rVV10 gives alpha-Bi2SeO5 (Aem2) (under uniaxial strain of +1.6% in the [001] direction) a volume per atom of 16.5 Å³ per atom. Experiment gives unstrained Bi2SeO5 (Aem2) a volume of 15.91 Å³/atom (293 K, diffraction).

HSE12s gives Al3CuRu2 (Cmmm) (remark: without LO-TO splitting) a highest-frequency Γ mode without LO–TO splitting of 393 cm⁻¹.

DFT (PBEsol) predicts that Al2Au2Se3S (P1) has a volume per atom of 20.9 Å³ per atom.

DFT-LDA gives AgBiSF2 (Cmcm) (remark: doubtful: it relaxed to a cell whose proportions differ from the given one's by over 8%) a hole effective mass m_h* harmonically averaged over directions of 1.451 m_0.

DFT-LDA gives Mg7Se2Te5 (R3m) (+5.4% shear strain between [11-20] and [0001]) a theoretical band gap E_g of 1.63 eV.

hybrid DFT (HSE06) predicts that Hg4MgO5 (I4/m) has a theoretical band gap E_g of 0.00 eV.

DFT (PBEsol) predicts that Ag2ScNaCl6 (R3) ((0001) plane strained biaxially by +1.5%, remaining dimensions unchanged) has an energy difference ΔE with respect to the unstrained lattice of 2.464 meV atom⁻¹ and a mean biaxial stress (tension positive) of 1.096 GPa.

PET-OMat-S (machine-learned potential) predicts that NiCo4Sc5 (P4/mmm) has a lowest zone-center optical phonon frequency (negative if imaginary) of 63.65 cm⁻¹.

DFT (PBEsol) gives IrPt2Sn (P4/mmm) a formation energy of -0.23 eV/atom.

PET-MAD-S 1.6 (machine-learned potential) gives Al2Ga2InN5 (Cm) a v_L (polycrystal) of 7.813 km s⁻¹, a v_t (polycrystal) of 4.427 km s⁻¹ and a Debye temperature from elastic constants of 645.2 K.

TASK gives Hf2N2Se (Immm) a theoretical band gap E_g of 2.83 eV.

DFT-LDA gives HgCs2GeSe4 (I-42m) (under uniaxial strain of -3.6% in the [110] direction) an energy difference ΔE with respect to the unstrained lattice of 2.124 meV atom⁻¹ and an axial stress under uniaxial loading (tensile positive) of -0.619 GPa.